DFT results

Formula  Space group  Case  Functional  Remark  Result  measured
Pb3Sn2SeTe4  I4/mmm  (100) surface, 8.9 Å film  HSE06  -  calculated band gap 0.9 eV  -
WSi5C6  P2, no. 3  B_C defect (next to 3 Si and 1 W), 1 out of 12  HSE06  -  substitution energy 0.1 eV  -
RhCs4O4  I4/m, no. 87  -  r²SCAN+D3(BJ)  not the ground state; doubtful  electron effective mass 2.86 m_e  -
Ba3As2Sb  P-62m, no. 189  -  r²SCAN  -  bulk modulus 34 GPa  -
Co3Cu3Te8  R-3m  neutral Co vacancy, 28-atom cell  HSE06  -  density of states within about 0.4 eV of the Fermi level 0.360 states/eV per atom  -
Mn4NiAuN2  P-6m2  -  PBEsol  -  lowest optical phonon at the zone centre (negative if imaginary) 69.09 cm⁻¹  -
AlCu4  P-3m1, no. 164  (10-11) facet, 9.0 Å thick film  PBEsol  -  density of states within about 0.2 eV of the Fermi level 0.378 states/eV per atom  -
RhNbSe2Te2  Pm  Cl substituting for Se (next to 2 Nb and 1 Rh), 1 in 8  PET-OMat-S (machine-learned potential)  doubtful: it includes the strain energy of another functional's geometry  substitution energy -0.2 eV  -
Al3Co3Cu2Ta  Amm2, no. 38  -  r²SCAN  -  calculated band gap 0.0 eV  -
Cd3BeS4  I-42m, no. 121  (1 0 0) facet, 5.6 Å thick film  HSEsol  doubtful: it includes the strain energy of another functional's geometry  surface energy 1.2 J/m2  -
Ru3Nb2Y  P4/mmm, no. 123  neutral Ru_Nb defect, 24 atoms per supercell  r²SCAN  -  mean outward shift of the defect site's first shell of neighbours 0.045 Å; largest shift of a host atom 0.221 Å  -
Al2Pt3Sc  P63/mmc, no. 194  neutral V_Sc defect, 48 atoms per supercell  r²SCAN  -  mean outward shift of the defect site's first shell of neighbours -0.019 Å; largest shift of a host atom 0.088 Å  -
AuCu4  I4/m  (110) surface, 8.3 Å film  PBEsol  doubtful  density of states within about 0.2 eV of the Fermi level 0.345 states/eV per atom  -
CoFeMnV  F-43m, no. 216  neutral Vac_Co defect, 32 atoms per supercell  PBEsol+DMFT  -  largest lasting moment of a d shell in the paramagnet 2.336 μB; largest instantaneous moment of a d shell 2.937 μB  -
AgSrBaSbO6  I-4, no. 82  -  LDA  -  volume 13 Å³/atom  -
SbSeO  C2, no. 5  nanosheet, 4L  PBEsol  -  hole mass (harmonic mean over directions) 2.035 m_e  -
Cu3ZrHf  Cmcm, no. 63  (0 1 0) facet, 12.6 Å thick film  r²SCAN+SOC  -  calculated band gap 0.0 eV  -
Ni12Pt3Fe  I4/mmm, no. 139  neutral V_Pt defect (site 1 of 2), 32 atoms per supercell  PBEsol  -  density of states within about 0.4 eV of the Fermi level 1.361 states/eV per atom; spin polarisation near the Fermi level -52.08 %; net spin moment of the cell 22.82 μB; largest spin moment on one atom 2.882 μB  -
Zn6NbZr  P4/mmm, no. 123  neutral V_Zn defect (next to 4 Nb and 8 Zn), 32 atoms per supercell  vdW-DF  -  density of states within about 0.4 eV of the Fermi level 0.616 states/eV per atom  -
Ga2Ru3Fe  Amm2, no. 38  -  HSE06  doubtful: it includes the strain energy of another functional's geometry  energy of mixing from Fe2Ga and Ru2Ga in the Cmcm structure -120.2 meV/atom  -
WTaN2  P3m1, no. 156  Se_N defect (next to 4 W), 25% Se-doped  HSE06  -  density of states within about 0.4 eV of the Fermi level 0.303 states/eV per atom  -
GaIn2NaF6  Fm-3m, no. 225  neutral In_Ga defect, 40-atom simulation cell, with respect to the elemental phases  PET-OMat-S (machine-learned potential)  -  formation energy 0.7 eV  -
MoWV2Te8  P3m1, no. 156  Cr_Mo defect, 1 out of 4  r²SCAN+rVV10  doubtful  lattice constant a 3.579 Å; lattice constant c 28.10 Å; mean distance from the doped site to its 6 nearest neighbours 2.697 Å; change in volume per atom 0.231 %  -
Pt4BaSi4  I4/m, no. 87  (0 0 1) facet, 9.2 Å thick film  HSE06  -  calculated band gap 0.0 eV  -
In4AlN5  I-4m2  (100) surface, 5.1 Å film  PBEsol+D3(BJ)  doubtful: the cells may differ in a second way, such as a distortion that only some of them made, so their differences needn't come from the stated change  electron affinity 4.6 eV  -
CaNbB4  P6/mmm  (11-20) surface, 7.7 Å film  r²SCAN  -  density of states within about 0.2 eV of the Fermi level 0.360 states/eV per atom  -
NdOI  P4/nmm, no. 129  -  PBEsol+SOC  doubtful: the differences between the cells may be largely numerical noise or rounding  magnetic moment 1.0 μB/atom  -
CaCoSi  P4/nmm  -  r²SCAN  -  lattice constant a 3.864 Å; lattice constant c 7.682 Å; density 3.679 g/cm³; mean distance to the nearest neighbour 2.504 Å; shortest distance between two atoms 2.257 Å  a = 3.977, c = 7.089 Å (X-ray diffraction)
NiTlO3  Pnma, no. 62  (0 0 1) facet, 10.4 Å thick film  PBEsol  doubtful  work function 5.8 eV  -
In6Se5S  P3m1, no. 156  P_S defect, 1 out of 4  r²SCAN+D3(BJ)  -  net spin moment of the cell 1 μB; largest spin moment on one atom 0.290 μB  -
YIrSi  Pnma  (010) surface, 8.4 Å film  TASK  -  work function 3.2 eV  -
Rb4CsI5  Immm, no. 71  -  PBEsol  -  electron effective mass 0.33 m_e  -